Calculated properties

[PBE] rock-salt SnTe in Fm-3m: volume = 33 Å³ per atom [lab value: volume 31.55 Å³/atom (diffraction)]
[PBE0] Cu3Au-type Pt₃Sc: volume = 16 Å³ per atom [lab value: volume 15.45 Å³/atom (diffraction)]
[HSEsol] Na2O in Fm-3m: volume = 14 Å³ per atom [lab value: volume 14.25 Å³/atom (diffraction)]
[revPBE] Gd₅Si₃ in P6₃/mcm, no. 193: volume = 26 Å³ per atom [lab value: volume 25.19 Å³/atom (diffraction)]
[r2SCAN+D4] chalcopyrite CuGaSe₂: volume = 22 Å³ per atom [lab value: volume 21.76 Å³/atom (293 K, diffraction)]
[RPBE] cubic BAs in F-43m: volume = 14 Å³ per atom [lab value: volume 13.63 Å³/atom (diffraction)]
[vdW-DF-cx] orthorhombic CaO₃Sn: volume = 12 Å³ per atom [lab value: volume 12.42 Å³/atom (diffraction)]
[optB86b-vdW] Yb2CdS4 in Fd-3m: volume = 24 Å³ per atom [lab value: volume 24.24 Å³/atom (diffraction)]